Simulation summary

[WC] (010)-oriented TiVSi₄ surface [No. 38], film thickness 6.9 Å: electronic density of states near the Fermi level (within about 0.2 eV) = 0.502 states/eV per atom
[optB88-vdW] 1T-TiSe₂, Sn on the Ti site (Sn_Ti), substitution level 1/9 (remark: doubtful: it includes the strain energy of another functional's geometry): substitution energy E_sub = 3.19 eV
[PET-MAD-S 1.6 (machine-learned potential)] ordered Ga₀.₄Al₀.₆Sb [No. 44]: atomic volume = 29.3 Å3/atom
[MS2] NaMnSb [No. 129]: max. atomic spin moment m_s = 3.838 μ_B [experiment: ordered moment 4.08 μB (powder, for Mn, 24 K, neutron diffraction)]